DFT results

Within PET-OMAD-S (machine-learned potential), ordered In0.4Al0.6P0.6As0.4 in R3m is found to have an enthalpy of formation of -0.4 eV/atom. Within r2SCAN, ordered Hf0.75Ti0.25Ir in Imm2 ((100) in-plane biaxial strain of -1%) (remark: without LO-TO splitting) is found to have a highest optical phonon frequency at Γ of 240 cm^-1. Within PBEsol, LiInSeTe in R3m is found to have a hole effective mass mh* harmonically averaged over directions of 0.353 mₑ. Within r2SCAN, Hf2Ru in I4/mmm is found to have a phonon-limited basal-plane resistivity at 300 K of 20.74 μΩ cm, a ρc (phonon-limited, 300 K) of 51.60 μΩ cm, an electron-phonon coupling constant λ of 0.506 and an electron mean free path λ (300 K) of 4.490 nm. Ga2At3 in I4_1/amd ((110) in-plane biaxial strain of +1.5%) was studied in PBEsol, where its cell volume per atom equals 35 Å³/atom. Within MACE-MPA-0 (machine-learned potential), Ti6Ga2C in P-62m is found to have a cell volume per atom of 15 Å³/atom. Within LDA, FrKF2 in R-3m ((0001) in-plane biaxial strain of -3.6%) is found to have a mean electronic dielectric constant ε∞ of 2.450, a static refractive index n(0) averaged over directions of 1.565 and a birefringence n∥ − n⊥ relative to the optic axis of -0.041. Within r²SCAN+SOC, L12 ZrAl3 (P = 3 GPa) is found to have a cell volume per atom of 17 Å³/atom. Experimentally, ZrAl3 (I4/mmm) at ambient pressure has a volume of 17.28 Å³/atom (diffraction).